DFT results

crystal; symmetry; system; experiment; theory; remark; theoretical energy band gap [eV]
Al2CTe; R3m; -; -; DFT-HSE06; -; 0.48
yttrium indium gallium oxide YInGa2O6; P-3m1; -; -; HSE06@PBE; -; 3.48
Cs2ClI; R-3m; -; -; GW (G0W0@PBEsol); -; 6.36
PbFBr; P4/nmm; -; -; HSE06@PBE; -; 3.42
lithium germanide Li9Ge4; P6_3/mmc; uniaxial [0001] strain of +2.4%; -; revPBE+D3(BJ); -; 0.00
willemite-II silicon nitride; -; +3% biaxial strain in (111), no Poisson relaxation; unstrained Si3N4 (amorphous): band gap 5.0 eV (298 K); DFT-PBE; -; 3.55
Ga3P2As; P3m1; +1.6% biaxial strain in the (0001) plane; -; GW (G0W0@PBE); -; 1.52
NaBiHf2O6; R3; on the lattice of NaBiTi2O6; -; r2SCAN+rVV10; -; 3.13
rubidium silver oxide RbAg3O2; P-3m1; with the lattice vectors of CsAg3O2; -; revPBE; -; 1.32
lithium yttrium telluride LiYTe2; R-3m; -; -; HSE06@PBE; -; 1.54
CaZn2As2; P-3m1; -; -; DFT (LDA); -; 0.29
InB3N4; Pmm2; 1.5 GPa; -; GFN1-xTB (tight binding); doubtful: it relaxed to a cell whose proportions differ from the given one's by over 8%; 0.00
AlB5N4P2; Cm; -; -; PBE+D3(BJ); -; 0.64
LiAlTe2; R3m; -; -; AM05; -; 0.36
lead cadmium selenide Pb3Cd2Se5; C2/m; +2% biaxial strain in (001), no Poisson relaxation; -; HSE06@PBE; -; 0.97
tantalum niobium tungsten telluride TaNbW2Te8; P-6m2; -; -; WC; -; 0.00
Cd2HgZnS4; P3m1; -3% uniaxial strain along [11-20]; -; DFT-r2SCAN; -; 0.85
KMgNiO6I; P312; -; -; HSEsol; -; 3.95
beta-AgI; P63mc; -; band gap 2.8 eV; DFT (LDA); -; 1.09
AgInAsCl; I2_12_12_1; -2% (001) biaxial strain; -; optB88-vdW; -; 0.00
cadmium mercury sulfide CdHgS2; P3m1; -2.4% (10-10) biaxial strain; -; HSE06@PBE; -; 1.13
Li2Zn2PAs; R3m; -; -; HSE06@PBE; -; 1.73
K4Sb3Br3; Cm; -; -; DFT-PBE; -; 0.00
lithium erbium selenide LiErSe2; R-3m; +2.4% biaxial strain in (0001), no Poisson relaxation; -; PBE+U; -; 0.85